Simulation summary

* (110)-oriented AuBa2P surface (Fm-3m), film 16.5 angstroms in thickness: HSE03 calculated lowest direct band-gap energy E_dir 0.979 eV
* La3CuO6, (110) film, about 10 Å thick (on the ordered crystal's own axes), with S for the outermost O: HSE06 calculated lowest direct band-gap energy E_dir 1.540 eV
* (110)-oriented K3BAs2 surface (C2/c), film 6.3 angstroms in thickness: r2SCAN+D3(BJ)-ATM+SOC calculated lowest direct band-gap energy E_dir 1.774 eV
* (11-20)-oriented LuNaSe2 surface (R-3m), film 4.0 angstroms in thickness: r2SCAN+SOC calculated lowest direct band-gap energy E_dir 3.075 eV
* Sr2MgBi2 (Cmc21): optPBE-vdW calculated lowest direct band-gap energy E_dir 0.583 eV
* (100)-oriented Ag2TeS surface (Cmc21), film 11.1 angstroms in thickness: HSE06 calculated lowest direct band-gap energy E_dir 1.098 eV
* (100)-oriented In5AsSb4 surface (I-4), film 15.2 angstroms in thickness: HSE06 calculated lowest direct band-gap energy E_dir 1.083 eV
* (100)-oriented CuAg2PS4 surface (I-4), film 13.8 angstroms in thickness: HSE03 calculated lowest direct band-gap energy E_dir 2.601 eV
* orthorhombic silicon diarsenide, 2D sheet, 1L: TASK calculated lowest direct band-gap energy E_dir 2.157 eV
* (11-20)-oriented BiCuBa surface (P-6m2), film 11.6 angstroms in thickness: HSE06 calculated lowest direct band-gap energy E_dir 0.514 eV
* (11-20)-oriented CuCaSb surface (P63/mmc), film 8.8 angstroms in thickness: PBEsol calculated lowest direct band-gap energy E_dir 0.753 eV
* (100)-oriented NbZrNO3 surface (P21), film 14.9 angstroms in thickness: PBEsol (remark: doubtful: the cell isn't fully relaxed) calculated lowest direct band-gap energy E_dir 2.531 eV
* SnGe4SSe4 (R3m), (11-20) surface, 5.9 Å film: HISS calculated lowest direct band-gap energy E_dir 1.503 eV
* (100)-oriented Pb5S3SeTe surface (Imm2), film 4.3 angstroms in thickness: HISS+SOC calculated lowest direct band-gap energy E_dir 1.430 eV
* iridium(III) sulfide (Ir2S3) (Pbcn): N12-SX calculated lowest direct band-gap energy E_dir 1.975 eV
* (100)-oriented TiZnBaSe4 surface (P4/nbm), film 4.1 angstroms in thickness: HSE06 calculated lowest direct band-gap energy E_dir 3.070 eV
* cadmium chloride (CdCl2) (R-3m), 2D sheet, 1L: HSE06@PBE calculated lowest direct band-gap energy E_dir 5.312 eV [measured: bulk CdCl2 (R-3m): band gap 6.4 eV (single crystal, near-normal-incidence reflectance)]
* (010)-oriented ZnHg4CdS6 surface (Cm), film 12.2 angstroms in thickness: r2SCAN calculated lowest direct band-gap energy E_dir 1.102 eV
* AuAlS2 (P2/c), (010) surface, 14.1 Å film: LDA calculated lowest direct band-gap energy E_dir 1.361 eV
* (010)-oriented HgCd2Se2Te surface (Imm2), film 11.1 angstroms in thickness: optB86b-vdW calculated lowest direct band-gap energy E_dir 0.677 eV
* (0001)-oriented Mo3BaTe3 surface (P63/m), film 4.6 angstroms in thickness: HSE06 calculated lowest direct band-gap energy E_dir 1.626 eV
* (11-20)-oriented BiInTe2 surface (R3m), film 11.0 angstroms in thickness: HSE06 calculated lowest direct band-gap energy E_dir 1.043 eV
* K2TeBr4I2 (C2/m): r2SCAN+SOC calculated lowest direct band-gap energy E_dir 2.225 eV
* lanthanum iodide (LaI3) (Cmcm), 2D sheet, 1L: HISS calculated lowest direct band-gap energy E_dir 3.370 eV
* barium titanate (BaTiO3) (C2/c): HISS calculated lowest direct band-gap energy E_dir 6.675 eV [measured: BaTiO3 (tetragonal, P4mm): smallest direct gap 3.13 eV (single crystal, 298 K, from k^2 extrapolation, optical absorption edge)]
* Y2O2BrI (P4mm): rVV10 calculated lowest direct band-gap energy E_dir 3.423 eV
* (110)-oriented PdSrTe surface (I41md), film 4.7 angstroms in thickness: SCAN+rVV10 calculated lowest direct band-gap energy E_dir 0.632 eV
* (11-20)-oriented TiMgN2 surface (R-3m), film 4.5 angstroms in thickness: HSE06 calculated lowest direct band-gap energy E_dir 1.148 eV
* (100)-oriented Ag2Cs3Cl3Br2 surface (I4/mmm), film 7.7 angstroms in thickness: LDA calculated lowest direct band-gap energy E_dir 2.610 eV
* 4H-silver iodide (P63mc): HISS calculated lowest direct band-gap energy E_dir 3.035 eV, hole effective mass (harmonic mean over directions) 0.734 m_e [measured: AgI (wurtzite, P63mc): band gap 2.8 eV (300 K)]
* (100)-oriented Ga3In2As3Sb2 surface (Imm2), film 4.2 angstroms in thickness: HSE06 calculated lowest direct band-gap energy E_dir 1.984 eV
* MgSnO2 (Pmm2), sheet, 2 layers: HISS calculated lowest direct band-gap energy E_dir 2.486 eV